Computed values

According to r²SCAN, the trigonal BaGaGeH (11-20) surface (space group P3m1, No. 156) (slab thickness = 4.3 Å) has an electron affinity (EA) of 2.86 eV.

At the rev-vdW-DF2 level, Cl on the Se site (Cl_{Se}) (site 1 of 4) in triclinic Pt₅Se₈Te₂ (space group P-1, No. 2) (1 of 16 replaced) shows a near-Fermi-level density of states (DOS, window half-width ≈ 0.4 eV) of 0.327 states/eV per atom.

According to SCAN, a neutral Ti antisite on the Nb site (Ti_{Nb}) in tetragonal SrTi₂Nb₂O₆ (space group P4/mmm, No. 123) (44-atom simulation cell, with respect to the elemental phases) (remark: doubtful: it includes the strain energy of another functional's geometry) has an energy of formation of -1.22 eV.

At the SevenNet-0 (machine-learned potential) level, the monoclinic Y₂Cr₂CSi₂ (100) surface (space group C2/m, No. 12) (slab thickness = 12.8 Å) shows an E_surf of 2.09 J m⁻².

According to r²SCAN, the (101) surface of Nb5WMn4 (space group P4/mmm) (6.0 Å film) (remark: doubtful: the cells may be in different spin or electronic states, so their differences needn't come from the stated change) has an E_surf of 3.29 J m⁻².

At the PET-MAD-S 1.6 (machine-learned potential) level, In on the Au site (In_{Au}) in tetragonal Sr₂Au₂Bi (space group P4/mbm, No. 127) (1 of 12 replaced) shows a ΔE_sub of 0.75 eV.

According to r²SCAN, orthorhombic VCoAs (space group Pnma, No. 62) (remark: doubtful) has a near-Fermi-level density of states (DOS, window half-width ≈ 0.4 eV) of 0.587 states/eV per atom, a spin polarisation of the electronic states near the Fermi level of 32.46 % and a maximum local spin moment of 1.426 μB.

At the HISS level, the hexagonal BiSF (11-20) surface (space group P6₃mc, No. 186) (slab thickness = 8.1 Å) shows a calculated E_g (direct) of 3.169 eV.

At the PET-OMat-S+D3(BJ) (machine-learned potential) level, orthorhombic Cd₃ZnSSe₃ (space group Amm2, No. 38) shows a ΔE_f of -0.58 eV/atom.

According to r2SCAN+SOC, the neutral H vacancy (V_{H}) in trigonal SrZnBiH (space group P3m1, No. 156) (36-atom simulation cell, with respect to the elemental phases) (remark: doubtful: it includes the strain energy of another functional's geometry) has an energy of formation of 0.77 eV.

At the PBEsol level, the trigonal In₂CuAu₃Sn₃ (11-20) surface (space group P3m1, No. 156) (slab thickness = 9.2 Å) shows an E_vac − E_F of 4.36 eV.

At the PBEsol level, the monoclinic Mg₂Zn₃Al₂ (110) surface (space group C2/m, No. 12) (slab thickness = 11.1 Å) shows an E_vac − E_F of 3.66 eV.

At the HSE06 level, the hexagonal Zr₆GeBi₂ (10-10) surface (space group P-62m, No. 189) (slab thickness = 19.8 Å) shows a near-Fermi-level density of states (DOS, window half-width ≈ 0.2 eV) of 0.459 states/eV per atom.

In experiments on Mn3N2 (I4/mmm), the ordered moment is 3.4 μB (for Mn, 11 K, neutron powder diffraction). According to r²SCAN, η-Mn₃N₂ (remark: not the ground state) has a near-Fermi-level density of states (DOS, window half-width ≈ 0.2 eV) of 0.390 states/eV per atom, a spin polarisation of the electronic states near the Fermi level of 13.61 % and a maximum local spin moment of 3.364 μB.

According to HSE06, Br substituting for I (site 2 of 2) in a sheet of Bi2STeI2 (1 in 12) (remark: doubtful) has an E_vac − E_VBM of 6.65 eV.

At the HSEsol level, the trigonal CoAuIn (11-20) surface (space group P3m1, No. 156) (slab thickness = 8.9 Å) shows a calculated E_g of 0.00 eV.

At the HISS level, Ba2Au3Sn4Bi (space group P-4m2) shows a near-Fermi-level density of states (DOS, window half-width ≈ 0.4 eV) of 0.299 states/eV per atom.

According to HSE06, the tetragonal YTe₂ (100) surface (space group P4/nmm, No. 129) (slab thickness = 6.6 Å) (remark: doubtful: it includes the strain energy of another functional's geometry) has an E_surf of 0.65 J m⁻².

According to PBEsol, tetragonal KGaPo₂ (space group I4/mcm, No. 140) (remark: without LO-TO splitting) has an ω_max(Γ) of 195 cm-1.

At the PBEsol level, Sb on the Si site (Sb_{Si}) in wurtzstannite Cu₂ZnSiSe₄ (1 of 4 replaced) (remark: doubtful: the moment doesn't fit the electron count, so bands are partly filled on this k-mesh) shows a net magnetic moment of the simulation cell (spin only) of 0.624 μB and a maximum local spin moment of 0.069 μB.

At the PET-OMat-S (machine-learned potential) level, the neutral In vacancy (V_{In}) (12-fold site) in monoclinic Rh₂In₅ (space group C2/m, No. 12) (Rh-rich case, periodic cell with 28 atoms) shows an energy of formation of 0.63 eV.

At the LDA level, tetragonal CuAuAl₂Se₄ (space group I-4, No. 82) (remark: doubtful: it includes the strain energy of another functional's geometry) shows a ΔH_mix relative to CuAlSe₂ (I-42d) and AuAlSe₂ (I-42d) of 2.620 meV per atom.

At the r²SCAN level, the neutral Ba vacancy (V_{Ba}) in rhombohedral BaZrP₂ (space group R-3m, No. 166) (28-atom host supercell) shows an average nearest-neighbor outward relaxation at the defect site of 0.017 Å and a maximum host-atom displacement Δr_max of 0.137 Å.

At the HSE06 level, Cu on the Ag site (Cu_{Ag}) in B11 TiAg (space group P4/nmm, No. 129) (1 of 16 replaced) shows a ΔE_sub of 0.13 eV.

At the r²SCAN level, the neutral Ag vacancy (V_{Ag}) (3-fold site) in monoclinic Ag₅Hg₄P₈Cl₅ (space group C2/m, No. 12) (44-atom host supercell) shows a maximum host-atom displacement Δr_max of 0.166 Å.

At the PBEsol level, rhombohedral CaSrCd₂ (space group R3m, No. 160) shows an atomic volume of 33.2 Å³/atom.

At the optB88-vdW level, the monoclinic K₂PbSSe (010) surface (space group P2₁/m, No. 11) (slab thickness = 10.8 Å) shows an E_vac − E_VBM of 3.87 eV.

According to PET-OMat-S (machine-learned potential), the trigonal NaTl₂CrCl₆ (10-10) surface (space group P-3m1, No. 164) (slab thickness = 11.9 Å) has an E_surf of 0.05 J m⁻².

At the HSE06 level, the neutral P vacancy (V_{P}) in orthorhombic CoPTe (space group Pmn2₁, No. 31) (24-atom simulation cell, with respect to the elemental phases) (remark: doubtful: it includes the strain energy of another functional's geometry) shows an energy of formation of 2.75 eV.

According to r2SCAN+D4, a 2D sheet of hexagonal InGaS₂ (space group P6₃mc, No. 186) (thickness 1 layer) has a harmonic average of the effective mass of holes over crystal directions of 3.494 m0.

At the HSE06 level, the (001) surface of BaTeSe2 (space group C2/c) (3.6 Å film) (remark: doubtful: it includes the strain energy of another functional's geometry) shows an E_surf of 0.17 J m⁻².

At the r²SCAN level, Li on the Zn site (Li_{Zn}) in tetragonal PdCuZnAl (space group P4mm, No. 99) (1 of 8 replaced) shows a ΔE_sub of -0.16 eV.